Computed values

[DFT (PBEsol)] MnC4N6 (#136) (remark: not the ground state): largest single-site spin moment (m_max) = 4.188 μB; vs measured: MnC4N6 (Pnnm): ordered moment 4.61 μB (for Mn, neutron powder diffraction)
[DFT (r2SCAN)] NpCl4 (#141), (110) face, thickness t = 14.5 Å: largest single-site spin moment (m_max) = 2.933 μB
[hybrid DFT (HSE06)] YCoRuGe2 (I-4m2), (100) surface, 4.0 Å film (remark: doubtful): largest single-site spin moment (m_max) = 1.837 μB
[AM05] NiO (#166): largest single-site spin moment (m_max) = 1.220 μB; vs measured: ordered moment 2 μB (rhombohedral, for Ni, neutron diffraction)